First-principles data

| compound | symmetry | method | remark | result | experiment |
|---|---|---|---|---|---|
| Ba3RuP3 | P1 | r²SCAN | - | V/N 27.8 Å³/atom | - |
| Ge4TeSe3 | R3m, no. 160 | r²SCAN+rVV10 | - | bulk modulus K 37 GPa | Ge4TeSe3 (alloy, P63mc): bulk modulus 20 GPa (synchrotron powder XRD in a diamond anvil cell) |
| calcium chromium arsenide (CaCrAs) | P4/nmm, no. 129 | r²SCAN | - | calculated VBM–CBM gap 0.00 eV | - |
| gallium molybdenum oxide (Ga2MoO6) | C2, no. 5 | r²SCAN | - | crystal density 5.69 g/cc; energy relative to competing phases 46 meV atom⁻¹; cohesive energy (E_coh) 5.19 eV per atom | - |
| CrMoF7 | C2 | HSE06+D3 | - | maximum atomic magnetic moment μ_max 2.43 Bohr magnetons; saturation magnetisation μ_0M_s 0.00 T; energy gain of the FM state over the most stable alternative spin configuration -11 meV per magnetic atom | - |
| scandium magnesium silicide (Sc5MgSi) | P21/m, no. 11 | r²SCAN | the magnetic order is undecided | maximum atomic magnetic moment μ_max 0.45 Bohr magnetons; saturation magnetisation μ_0M_s 0.07 T; absolute spin polarisation at the Fermi level 1 % | - |
| GaSi3N5 | C2/m, no. 12 | r²SCAN | - | V/N 11.2 Å³/atom | - |
| lithium barium boride (Li5Ba4B30) | P4/m, no. 83 | PBEsol | the magnetic order is undecided | magnetic moment 0.00 μ_B/atom | - |